{"compound": "CoRbO2", "space_group": "P4/nmm, no. 129", "method": "r2SCAN+U+rVV10", "average volume per atom [Å³/atom]": 15}
{"compound": "Be2LiNaF6", "space_group": "C2/c, no. 15", "method": "PBE", "average volume per atom [Å³/atom]": 11}
{"compound": "ScTi2Ga4", "space_group": "I4/mmm", "method": "PBE", "net magnetic moment μ [μ_B/atom]": 0.0}
{"compound": "cobalt(II) iodide", "space_group": "I-42d, no. 122", "method": "r2SCAN+rVV10 fit to orders", "width of the magnon spectrum from mapping the energies of magnetic orders onto a spin model [meV]": 38, "Weiss temperature θ from a fit to spin-configuration energies [K]": -234, "spin-wave velocity vsw from exchange constants fitted to different magnetic orders [km/s]": 16.6, "measured": "CoI2 (P-3m1): Curie-Weiss temperature = 0 K"}
{"compound": "Lu2O2(SO3)", "space_group": "P-1", "method": "r²SCAN", "net magnetic moment μ [μ_B/atom]": 0.0}
{"compound": "VScAg2S4", "space_group": "C2/m, no. 12", "method": "r²SCAN", "formation energy [eV/atom]": -1.1}
{"compound": "AgK2TeI", "space_group": "R-3m, no. 166", "method": "r2SCAN+rVV10", "ρ_calc [g/cc]": 4.10, "energy relative to competing phases [meV atom⁻¹]": 17, "cohesive energy of the solid [eV/atom]": 2.90}
{"compound": "ReFe2Be20", "space_group": "Fd-3m", "method": "r²SCAN", "net magnetic moment μ [μ_B/atom]": 0.0}
{"compound": "CeB3C3", "space_group": "Pm-3n, no. 223", "method": "PBE", "bulk modulus B [GPa]": 249}
{"compound": "GeP2H2", "space_group": "Fdd2, no. 43", "method": "HSE06", "calculated electronic band gap [eV]": 2.3}
{"compound": "TiFeLiI6", "space_group": "C2, no. 5", "method": "r2SCAN+U+rVV10", "ρ_calc [g/cc]": 4.88, "energy relative to competing phases [meV atom⁻¹]": -3}
{"compound": "Al2Na2As2O7", "space_group": "P-3m1, no. 164", "method": "r2SCAN+rVV10", "net magnetic moment μ [μ_B/atom]": 0.0}
{"compound": "Mn2Li4Sb3", "space_group": "Imm2, no. 44", "method": "r²SCAN", "largest site-resolved magnetic moment [μ_B]": 4.30, "magnetic polarization J [T]": 0.52, "absolute DOS spin polarization at EF [%]": 100, "lowest energy among non-FM spin configurations, referenced to FM [meV per magnetic atom]": 44}
{"compound": "Rb2CrBr4", "space_group": "P4/mmm", "method": "r2SCAN+rVV10", "largest site-resolved magnetic moment [μ_B]": 3.48, "magnetic polarization J [T]": 0.00, "lowest energy among non-FM spin configurations, referenced to FM [meV per magnetic atom]": -17}
{"compound": "Mn6NbTa5C2", "space_group": "I41md, no. 109", "method": "r²SCAN", "net magnetic moment μ [μ_B/atom]": 0.3}
{"compound": "AlPdKCl6", "space_group": "P-1, no. 2", "method": "HSE06", "calculated lowest direct bandgap [eV]": 2.74}
{"compound": "TiZrBa2O6", "space_group": "P4/mmm, no. 123", "method": "r2SCANh", "calculated electronic band gap [eV]": 3.1, "measured": "TiZrBa2O6 (alloy, Pm-3m): band gap = 3.3 eV (diffuse reflectance)"}
{"compound": "iron(II) titanate", "space_group": "C2/c, no. 15", "method": "r2SCAN+U", "average volume per atom [Å³/atom]": 11, "measured": "FeTiO3 (R-3): volume = 10.53 Å³/atom (diffraction)"}
{"compound": "K5HCl4", "space_group": "I4/m", "method": "r2SCAN+rVV10", "formation energy [eV/atom]": -1.9}
{"compound": "Tc2MoV2Cl15", "space_group": "C2, no. 5", "method": "r2SCAN+rVV10", "average volume per atom [Å³/atom]": 22}
{"compound": "VMnBaF6", "space_group": "F-43m, no. 216", "method": "PBE", "largest site-resolved magnetic moment [μ_B]": 4.09, "magnetic polarization J [T]": 0.16, "lowest energy among non-FM spin configurations, referenced to FM [meV per magnetic atom]": -40.9}
{"compound": "VMgCsO4", "space_group": "P63, no. 173", "method": "PBE", "net magnetic moment μ [μ_B/atom]": 0.0}
{"compound": "PdMnLiGe", "space_group": "F-43m, no. 216", "method": "PBE", "net magnetic moment μ [μ_B/atom]": 1.0}
{"compound": "AgAsSe2", "space_group": "R-3m, no. 166", "method": "r2SCAN+rVV10", "formation energy [eV/atom]": -0.1, "measured": "AgAsSe2 (phase not stated): formation enthalpy = -54.4 kJ/mol (298 K, EMF)"}